Calculated properties

Q: What does DFT-LDA give for RbCsCl2 (P-3m1, trigonal) (+2% (0001) biaxial strain)?
A: The volume is 35.8 Å³/atom.

Q: What does PET-OMAD-S (machine-learned potential) give for vacancy-ordered double perovskite Cs2WCl6 (Fm-3m)?
A: The volume is 28.8 Å³/atom.
In experiments on Cs2WCl6 (Fm-3m), the volume is 29.87 Å³/atom (293 K, diffraction).

Q: What does PBE+D3(BJ) give for GeSi2O6 (C222) (+1.6% uniaxial strain along [001])?
A: The volume is 14.7 Å³/atom.

Task: estimate the SevenNet-l3i5 (machine-learned potential) result for Ni4YLuSi4 (C2/m, monoclinic) (+1.5% (001) biaxial strain).
Answer: volume 15.0 Å³/atom

Q: What does r2SCAN+SOC give for W2ZrN3 (I4/mmm, tetragonal)?
A: The volume is 10.7 Å³/atom.

Task: estimate the PET-OMAD-S (machine-learned potential) result for VTaSe5 (I4mm, tetragonal).
Answer: volume 35.9 Å³/atom

Task: estimate the GGA-PBEsol result for dialuminum trisulfide (Al2S3) (R-3c, rhombohedral).
Answer: volume 17.1 Å³/atom

Q: What does PBE+D3(BJ) give for MoW2NbS8 (P3m1, trigonal) (-2% (0001) biaxial strain)?
A: The volume is 17.0 Å³/atom.

Q: What does MEAM (force field) give for B2 CuPd (Pm-3m) (+2% biaxial strain in the (001) plane)?
A: The volume is 12.8 Å³/atom.
Measurements on unstrained CuPd (Pm-3m) find a volume of 13.34 Å³/atom (diffraction).

Task: estimate the PET-MAD-S 1.6 (machine-learned potential) result for Nb3AsP2 (Cm, monoclinic) (Cm ordering, 25% unlike pairs).
Answer: volume 16.5 Å³/atom

Q: What does GFN1-xTB (tight binding) give for carborundum (SiC) (Imm2, orthorhombic)?
A: The volume is 11.5 Å³/atom.
As measured, SiC (24-layer polytype, R3m) has a volume of 10.37 Å³/atom (diffraction).

Q: What does WC give for C15 Ir2Zr?
A: The volume is 16.6 Å³/atom.
Experimentally, it has a volume of 16.61 Å³/atom (diffraction).

Q: What does GGA-PBEsol give for WMo2O9 (P-3m1, trigonal)?
A: The volume is 13.7 Å³/atom.

Task: estimate the GGA-PBE result for In2Cd (Fm-3m, cubic).
Answer: volume 28.7 Å³/atom

Q: What does PET-OMAD-S (machine-learned potential) give for C15 TaBe2?
A: The volume is 11.3 Å³/atom.

Q: What does Stillinger-Weber (force field) give for cadmium monosulfide (CdS) (P63mc, hexagonal)?
A: The volume is 24.8 Å³/atom.
Experiment gives CdS (F-43m) a volume of 24.81 Å³/atom (diffraction).

Task: estimate the PET-OMat-S (machine-learned potential) result for Ti2CNb (R-3m) (at 2 GPa).
Answer: volume 14.3 Å³/atom

Task: estimate the PET-OMat-S+D3(BJ) (machine-learned potential) result for alpha-dibismuth triselenide.
Answer: volume 28.4 Å³/atom
Experiment gives it a volume of 28.38 Å³/atom (diffraction).

Q: What does PET-OMat-S (machine-learned potential) give for Al4InSb5 (R3m, rhombohedral)?
A: The volume is 31.4 Å³/atom.

Q: What does PBE+U give for MnKSO4 (Pnma, orthorhombic)?
A: The volume is 17.1 Å³/atom.

Q: What does GGA-PBE give for B2 RuHf (Pm-3m, cubic)?
A: The volume is 17.0 Å³/atom.
When it is measured, the volume is 16.77 Å³/atom (diffraction).

Q: What does GGA-PBEsol give for L12 TiZn3 (Pm-3m) (-1% uniaxial strain along [110])?
A: The volume is 14.3 Å³/atom.
In experiments on unstrained TiZn3 (Pm-3m), the volume is 15.20 Å³/atom (diffraction).

Task: estimate the PET-MAD-S 1.6+D3(BJ) (machine-learned potential) result for W2Se3Te (P-6m2, hexagonal) (P3m1 ordering, 9% unlike pairs).
Answer: volume 21.9 Å³/atom

Q: What does PET-OMat-S (machine-learned potential) give for cobalt monoarsenide (CoAs) (Cmc21, orthorhombic)?
A: The volume is 13.9 Å³/atom.
As measured, CoAs (Cmcm) has a volume of 13.43 Å³/atom (diffraction).